Crystal, Space group, Case, Theory, Computed smallest direct gap [eV], experimental value
ferroelectric LiNbO3, R3c, "(11-20) surface, 10.3 Å film", DFT-PBEsol, 3.107, bulk LiNbO3 (R3c): smallest direct gap = 4.12 eV (optical absorption)
In6SbAs2P3, P31m, "(10-10) surface, 6.5 Å film", DFT-HSE06, 1.913, -